Compound & Symmetry & System & Theory & Computed minimum vertical band gap [eV] & experimental value \\
\hline
ε-InSe & P-6m2 & - & evGW0@r²SCAN & 1.464 & band gap = 1.31 eV (4 K, near-band-edge photoluminescence peak) \\
CdZn5Se4Te2 & No. 157 & biaxially strained by -1.6% in the (0001) plane & PBEsol0 & 2.349 & - \\